DFT results

| Formula | Symmetry | System | Theory | Remark | Maximum zone-center phonon frequency (no LO-TO splitting) [1/cm] | experiment |
|---|---|---|---|---|---|---|
| MgZnO2 | P3m1, no. 156 | - | DFT-PBEsol | without LO-TO splitting | 642 | - |
| B2 AuZn | Pm-3m | +1.5% shear strain between [001] and [110] | PBE+D4 | doubtful: the differences between the cells may be largely numerical noise or rounding; without LO-TO splitting | 171 | - |
| GaAlAsSb | Pmm2, no. 25 | ε_biax = -3% in the (001) plane | DFT-PBEsol | without LO-TO splitting | 360 | - |
| GeSi2O6 | C2, no. 5 | -1% axial strain in the [001] direction | DFT-PBE | without LO-TO splitting | 1083 | - |
| WTiO4 | Cmmm, no. 65 | - | DFT-PBE | without LO-TO splitting | 661 | - |
| rock-salt YSe | Fm-3m | -1% biaxial strain in the (001) plane | MACE-MPA-0 (machine-learned potential) | without LO-TO splitting | 182 | - |
| MnAgAl4 | I4/mmm | - | SevenNet-0 (machine-learned potential) | without LO-TO splitting | 380 | - |
| Y2Sc2AlN5 | R3m, no. 160 | - | SevenNet-l3i5 (machine-learned potential) | without LO-TO splitting | 662 | - |
| TaNbC2 | P-6m2 | on the lattice of TaNbN2 | DFT-r2SCAN | without LO-TO splitting | 733 | - |
| chalcopyrite AgInSe2 | I-42d, no. 122 | - | DFT (LDA) | without LO-TO splitting | 214 | highest zone-centre phonon = 219 cm⁻¹ (single crystal, polarised far-infrared reflectivity at room temperature) |
| SnTi3N4Cl4 | Cmm2, no. 35 | - | PET-OMat-S+D3(BJ) (machine-learned potential) | without LO-TO splitting | 783 | - |
| CuAu-I GaAlAs2 | - | ε_biax = -1% in the (001) plane | DFT-PBEsol | without LO-TO splitting | 373 | - |